Formula  Space group  Case  observed  Theory  Remark  Result
ordered WSnTe₁.₅S₂.₅  No. 1  -  -  r2SCAN+rVV10  -  max. Γ phonon freq. (computed cell) 367.4 cm-1; Poisson's ratio (Voigt–Reuss–Hill average) 0.337; polycrystalline longitudinal elastic wave velocity vl 2.643 km s⁻¹; vt (polycrystal) 1.312 km s⁻¹; θD^el 150.8 K
ordered Sr₀.₂₅Ca₀.₇₅Zn₂  No. 156  neutral Sr-on-Ca antisite (next to 3 Ca, 1 Sr and 12 Zn), 36-atom supercell, referenced to the pure elements  -  vdW-DF3-opt1  doubtful: it includes the strain energy of another functional's geometry  E_form 0.22 eV
ordered Sn₀.₇₅Ge₀.₂₅S₀.₂₅Se₁.₇₅  No. 156  neutral Sn vacancy (site 1 of 3), supercell of 48 atoms  -  DD-RSH-CAM  -  calculated maximum gap around the Fermi energy 0.461 eV; calculated energy separation between the highest filled and lowest empty states 0.461 eV
As₂BaNbRh  No. 119  -  -  MACE-MPA-0 (machine-learned potential)  -  cell volume per atom 23.4 Å³ per atom
AgMoZr₆  No. 12  -  -  PBEsol  doubtful: it relaxed to a cell whose proportions differ from the given one's by over 8%  lowest optical phonon frequency at Γ (imaginary shown as negative) 101.5 cm-1
ordered ZnSn₀.₅Ge₀.₅As₂(100) surface  No. 82  film 5.7 angstroms in thickness  -  HSE06  -  calculated smallest direct gap 0.469 eV
La₃Ru₂Sn₇  No. 10  -  -  rMS-RPBEl  -  D(E) averaged from about 0.4 eV below to about 0.4 eV above EF 0.618 states/eV per atom
AlO₄W  No. 12  -  volume 9.78 Å³/atom (diffraction)  PBEsol  -  cell volume per atom 9.9 Å³ per atom